Simulation summary

With DFT (PBEsol), we obtain for Co<sub>5</sub>Ge<sub>3</sub> (space group Cmmm, #65) ((010) in-plane biaxial strain of +1.2%) a volume of 11.4 Å3/atom.
Calculations on Ti<sub>2</sub>Co<sub>3</sub>Ag<sub>2</sub> (space group R3m, #160) with SevenNet-l3i5 (machine-learned potential) yield a volume of 14.6 Å3/atom.
Calculations on Cr2W5 (space group C2/m) (+2.4% biaxial strain in the (010) plane) with SevenNet-l3i5 (machine-learned potential) yield a volume of 15.1 Å3/atom.
With MACE-MPA-0 (machine-learned potential), we obtain for Ga2In4AsSb5 (space group Pmm2) a volume of 32.8 Å3/atom.
With DFT (PBEsol), we obtain for LaCr2Si2 (space group I4/mmm) (remark: not the ground state) a volume of 17.4 Å3/atom.
Calculations on Au<sub>2</sub>Ga<sub>2</sub>S<sub>3</sub>Se (space group R3m, #160) with rev-vdW-DF2 yield a volume of 24.1 Å3/atom.
Calculations on Be<sub>3</sub>Hg<sub>3</sub>SeTe<sub>5</sub> (space group P3m1, #156) with r2SCAN meta-GGA yield a volume of 27.8 Å3/atom.
With DFT (PBEsol), we obtain for CoB4O7 (space group Cmcm) (spins ferromagnetic) a volume of 7.5 Å3/atom.
Calculations on ZrTiSe<sub>2</sub>H<sub>2</sub>Br<sub>2</sub> (space group R3m, #160) ((0001) in-plane biaxial strain of -1.5%) with r²SCAN+D3(BJ) yield a volume of 17.5 Å3/atom.
With PET-OMat-S (machine-learned potential), we obtain for TiPt7 (space group I4/mmm) a volume of 15.5 Å3/atom.
With SevenNet-0 (machine-learned potential), we obtain for Ru<sub>2</sub>Ir<sub>3</sub>Co (space group Amm2, #38) (+1% uniaxial deformation along [100]) a volume of 13.9 Å3/atom.
With rev-vdW-DF2, we obtain for TiMo<sub>2</sub>Se<sub>6</sub> (space group P3m1, #156) a volume of 20.7 Å3/atom.
Calculations on ordered La<sub>3</sub>In<sub>0.5</sub>Ga<sub>0.5</sub> (space group P-6m2, #187) (at 3 GPa) with PET-MAD-S 1.6 (machine-learned potential) yield a volume of 29.0 Å3/atom.
Calculations on Nb (space group Im-3m, #229) ((110) in-plane biaxial strain of +0.8%) with GFN1-xTB (tight binding) yield a volume of 19.3 Å3/atom. Experiment gives unstrained Nb (Im-3m) a volume of 18.07 Å³/atom (diffraction).
With SevenNet-l3i5 (machine-learned potential), we obtain for MnRu<sub>5</sub>Sn<sub>6</sub> (space group C2/m, #12) a volume of 19.8 Å3/atom.
Calculations on In<sub>3</sub>AlSbP<sub>2</sub>As (space group Ima2, #46) with CHGNet 0.3.0 (machine-learned potential) yield a volume of 27.4 Å3/atom.
Calculations on Pt<sub>2</sub>Ni<sub>9</sub>Ge (space group P4/mmm, #123) with SevenNet-l3i5 (machine-learned potential) yield a volume of 11.8 Å3/atom.
With rVV10, we obtain for C10H5F5Fe (space group P21/m) (at 2 GPa) a volume of 9.4 Å3/atom. In experiments on C10H5F5Fe (P21/m) at ambient pressure, the volume is 10.81 Å³/atom (100 K, diffraction).
Calculations on CrPdNi2 (space group F222) with DFT (PBEsol) yield a volume of 11.8 Å3/atom.
With GFN1-xTB (tight binding), we obtain for ZrS (space group P6<sub>3</sub>mc, #186) a volume of 24.1 Å3/atom. In experiments on ZrS (P4/nmm), the volume is 19.88 Å³/atom (diffraction).
With SevenNet-0 (machine-learned potential), we obtain for Ag<sub>4</sub>Y<sub>3</sub>SbO<sub>4</sub>S<sub>4</sub> (space group I4mm, #107) a volume of 17.3 Å3/atom.
With r²SCAN+D3(BJ), we obtain for WZr<sub>3</sub>S<sub>4</sub>Se<sub>2</sub>Te<sub>2</sub> (space group P3m1, #156) a volume of 23.7 Å3/atom.
With rVV10, we obtain for C7H3F2P (space group P21/m) a volume of 12.8 Å3/atom.
With DFT (PBEsol), we obtain for Ba<sub>4</sub>ZrTaRu<sub>2</sub>O<sub>12</sub> (space group R-3m, #166) ((0001) in-plane biaxial strain of +1%) a volume of 14.2 Å3/atom.